{"formula": "tetragonal ScInN2", "sg": "P4/mmm", "xc": "HSE06", "theoretical direct band gap [eV]": 2.076}
{"formula": "tetragonal yttrium orthotantalate (YTaO4)", "sg": "P-4m2", "xc": "PBE0@PBE", "theoretical direct band gap [eV]": 5.372, "experiment": "YTaO4 (C2/c): optical gap = 5.0 eV (single crystal, absorption edge from Tauc plots of polarized transmittance)"}
{"formula": "Si2N2O", "sg": "Cmc21", "case": "+1.2% biaxial strain in the (010) plane", "xc": "PBE0@PBE", "theoretical direct band gap [eV]": 7.039}
{"formula": "rhombohedral Ag3AsSe3", "sg": "R3c", "case": "+1.5% isotropic strain within the (0001) plane", "xc": "PBE+D3(BJ)", "theoretical direct band gap [eV]": 0.846}